Within DFT-r2SCAN, the Au3Sc (0001) surface [P63/mmc] (4.8 Å slab) is found to have a computed band gap of 0.00 eV.
Within DFT-HSE06, Cs2Cd2I5Br [I4/mmm] is found to have a computed band gap of 0.66 eV.
A two-dimensional (2D) nanosheet of ordered WS1.5Se0.5 [Pm] (2-layer slab) was studied in vdW-DF-cx, where its computed band gap equals 1.18 eV.
Within DFT-PBE, the CN2Nb3 (11-20) surface [P-6m2] (4.5 Å slab) is found to have a computed band gap of 0.00 eV.
the Cu2O3Sr (100) surface [Cmmm] (5.9 Å slab) was studied in DFT (LDA), where its computed band gap equals 0.00 eV.
Within HSE06@PBE, the ordered Hf0.5Zr0.5O2 (010) surface [P21/m] (7.1 Å slab) is found to have a computed band gap of 5.39 eV.
AsC2Mn2Na6O14P [Pm] was studied in DFT-PBE, where its computed band gap equals 1.71 eV.
A (100) thin film of Hf2Pd (~8 Å thick, outermost Pd replaced by Hg) was studied in DFT-PBEsol, where its computed band gap equals 0.00 eV.
Within DFT-PBEsol, the LiSbSr (010) surface [Pnma] (7.1 Å slab) is found to have a computed band gap of 1.16 eV.
Within HSE06@PBE, the (010) surface of tsumgallite (GaHO2) (6.0 Å slab) is found to have a computed band gap of 4.73 eV. In experiments on GaHO2 (Pnma), the band gap is 4.9 eV (nanostructure, UV-vis absorption).
Within PBEsol+D3(BJ), Janus SSeSn [P3m1] is found to have a computed band gap of 0.66 eV. Experimentally, SSeSn (alloy, P-3m1) has a band gap of 1.59 eV (nanostructure, diffuse reflectance).
A two-dimensional (2D) nanosheet of ordered Sb2Se1.5Te1.5 [Pm] (1 layer thick) was studied in HSE06@PBE, where its computed band gap equals 1.08 eV. Measurements on bulk Sb2Se1.5Te1.5 (alloy) find an optical gap of 0.09 eV (optical properties).
the CaGeMg (110) surface [F-43m] (4.8 Å slab) was studied in HSE06@PBE, where its computed band gap equals 0.94 eV.
Within vdW-DF-cx, the Ag (0001) surface [R-3m] (7.1 Å slab) is found to have a computed band gap of 0.00 eV. As measured, bulk Ag (Fm-3m) has a band gap of 0 eV (a metal, no gap).
Within DFT-PBEsol, the rhombohedral GeTe (11-20) surface (4.2 Å slab) is found to have a computed band gap of 0.38 eV. When bulk GeTe (R3m) is measured, the optical gap is 0.8 eV (crystalline, approximate absorption edge, probably Burstein-shifted above the true gap).
GeSi2 [P-3m1] was studied in HSE06@PBE, where its computed band gap equals 1.13 eV.
The (110) surface of LiH [Fm-3m] (5.7 Å film) was studied in DFT (LDA), where its computed band gap equals 3.06 eV.
AlBGaP3 [Imm2] was studied in HSE06@PBE, where its computed band gap equals 1.50 eV.
Within HSE06@PBE, Lu6TaNbO14 [C2/m] is found to have a computed band gap of 5.05 eV.
Within DFT-PBE, the rhombohedral Sb (10-11) surface [R-3m] (14.4 Å slab) is found to have a computed band gap of 0.00 eV. Experiment gives bulk Sb (amorphous) a band gap of 0.1 eV.
Within DFT-PBEsol, the (11-20) surface of InBPAs [P3m1] (3.7 Å film) is found to have a computed band gap of 1.01 eV.
Within DFT-HSE06, the GePbSSe (100) surface [Pmn21] (8.1 Å slab) is found to have a computed band gap of 1.43 eV.
Within HSE06@PBE, Mg5ZnS2Se3Te [Pm] is found to have a computed band gap of 2.34 eV.
Within DFT-PBE, the AgNaO (110) surface [F-43m] (8.1 Å slab) (remark: doubtful: the gap is so narrow that the bands may be crossed or inverted) is found to have a computed band gap of 0.11 eV.
the ordered Sn0.5Ge0.5O2 (010) surface [Cmmm] (6.6 Å slab) was studied in DFT-PBE, where its computed band gap equals 1.38 eV.
A two-dimensional (2D) nanosheet of Hf2S6Ti [C2/m] (2-layer slab) was studied in HSE03, where its computed band gap equals 1.11 eV.
ReMoP2I2 [Pmc21] was studied in rev-vdW-DF2, where its computed band gap equals 0.00 eV.
the Ca2ClN (11-20) surface [P-3m1] (7.2 Å slab) was studied in HSE06@PBE, where its computed band gap equals 1.77 eV.
Within DFT-r2SCAN, BaO6PbS [F-43m] is found to have a computed band gap of 0.00 eV.
Within HSEsol, AlBGaN4Sc [Aem2] is found to have a computed band gap of 3.85 eV.
Within HSE06@PBE, the (11-20) surface of InAlPSb [R3m] (6.4 Å film) is found to have a computed band gap of 0.99 eV.
Within HSE06+D3(BJ), the (11-20) surface of LiCl [P63mc] (9.8 Å film) is found to have a computed band gap of 7.15 eV. Experimentally, bulk LiCl (NaCl structure, Fm-3m) has a band gap of 9.4 eV.